fluorite-type cobalt disilicide in Fm-3m | PW91 (remark: without LO-TO splitting) | highest-frequency Γ mode without LO–TO splitting 327 1/cm
trigonal ScYN2 in P3m1 | PET-MAD-S 1.6 (machine-learned potential) (remark: without LO-TO splitting) | highest-frequency Γ mode without LO–TO splitting 611 1/cm
WTe2, sheet, +1% biaxial strain in its plane | MACE-MPA-0 (machine-learned potential) (remark: without LO-TO splitting) | highest-frequency Γ mode without LO–TO splitting 232 1/cm
trigonal Te in P3121, +2% uniaxial strain along [11-20] | PBE+D3 (remark: without LO-TO splitting) | highest-frequency Γ mode without LO–TO splitting 128 1/cm [experiment: unstrained Te (P3221): highest zone-centre phonon = 141 cm⁻¹ (Raman at room temperature)]
2H-cuprous aluminate, -3.6% equibiaxial strain in (0001) | r2SCAN (remark: without LO-TO splitting) | highest-frequency Γ mode without LO–TO splitting 910 1/cm [experiment: unstrained CuAlO2 (rhombohedral delafossite, R-3m): highest zone-centre phonon = 767.2 cm⁻¹ (Raman spectroscopy)]
ordered MoSe0.5S1.5, two-dimensional crystal, -0.8% in-plane biaxial strain | Stillinger-Weber (force field) (remark: without LO-TO splitting) | highest-frequency Γ mode without LO–TO splitting 498 1/cm
orthorhombic ordered Sn0.5Ge0.5O2 in Cmmm | MACE-MPA-0 (machine-learned potential) (remark: without LO-TO splitting) | highest-frequency Γ mode without LO–TO splitting 733 1/cm
Hf2ZrCP in R3m | PET-MAD-S 1.6 (machine-learned potential) (remark: without LO-TO splitting) | highest-frequency Γ mode without LO–TO splitting 506 1/cm
trigonal ordered In0.5Ga0.5Sb in P3m1 | PET-OMAD-S (machine-learned potential) (remark: without LO-TO splitting) | highest-frequency Γ mode without LO–TO splitting 196 1/cm
Pd3Fe in Pmmn | MEAM (force field) (remark: without LO-TO splitting) | highest-frequency Γ mode without LO–TO splitting 197 1/cm
orthorhombic Pb2SnSe3 in Immm | r2SCAN (remark: without LO-TO splitting) | highest-frequency Γ mode without LO–TO splitting 130 1/cm
trigonal WMo2 in P-3m1, -1.5% strain applied along the [0001] axis | EAM (force field) (remark: without LO-TO splitting) | highest-frequency Γ mode without LO–TO splitting 254 1/cm